First-principles data

compound & space group & system & theory & result & observed \\
\hline
Cd3In & Immm & - & DFT-PBEsol & lattice parameter along the a axis 2.926 angstrom; b 5.547 angstrom; c 11.12 angstrom; ρ 8.319 g/cc; mean NN distance 2.926 angstrom; minimum first-shell coordination distance d_min of In 2.926 angstrom & - \\
La₂RuNiO₆ & P4/mmm & - & MACE-MPA-0 (machine-learned potential) & lowest zone-center optical phonon frequency (negative if imaginary) -78.17 1/cm & - \\
ThCr2B6 & Immm & -1% uniaxial strain along [001] & SevenNet-l3i5 (machine-learned potential) & volume per atom 9.5 Å^3/atom & unstrained ThCr2B6 (Immm): volume 9.67 Å³/atom (diffraction) \\
TiSiO₄ & F-43m & - & DFT-PBE & effective mass of electrons 3.73 m₀ & - \\